First-principles data

Crystal  Space group  System  Method  Remark  Highest phonon wavenumber at q = 0 (without LO–TO splitting) [cm⁻¹]  measured
tetragonal CuInGeS4  I-4, no. 82  +3% (100) biaxial strain, out-of-plane dimension fixed  DFT (r2SCAN)  without LO-TO splitting  364  -
trigonal Cu2ThSb2  P-3m1, no. 164  using the Na2ThSb2 cell parameters  PET-OMat-S (machine-learned potential)  without LO-TO splitting  138  -
trigonal Ga2Al2AsBi3  P3m1, no. 156  using the Ga2Al2AsSb3 cell parameters  DFT (r2SCAN)  without LO-TO splitting  333  -
orthorhombic RhGeO4  Cmmm, no. 65  under uniaxial strain of +1% in the [010] direction  hybrid DFT (HSE06)  without LO-TO splitting  820  -
hexagonal calcium oxide (CaO)  P63/mmc, no. 194  -  DFT (LDA)  without LO-TO splitting  538  CaO (Fm-3m): highest zone-centre phonon 311 cm⁻¹
Rb2SnH6  P-3m1  -  DFT (r2SCAN)  without LO-TO splitting  1590  -
Pb3Ga3Ge2SbO14  P321  -  DFT (r2SCAN)  without LO-TO splitting  838  -
ZrPb2CGe2  I-4m2  -  DFT (r2SCAN)  without LO-TO splitting  514  -
W2TiMoTe8  P-6m2  +1.5% uniaxial strain along [11-20], other dimensions held  rVV10  without LO-TO splitting  266  -
triclinic LaYO4  P1, no. 1  -  DFT-PBEsol  without LO-TO splitting  850  -
monoclinic K2GeBr4  C2/m, no. 12  using the K2SnBr4 cell parameters  PET-MAD-S 1.6 (machine-learned potential)  without LO-TO splitting  136  -
sodalite-type tetracalcium trialuminate  -  -  MACE-MPA-0 (machine-learned potential)  without LO-TO splitting  820  -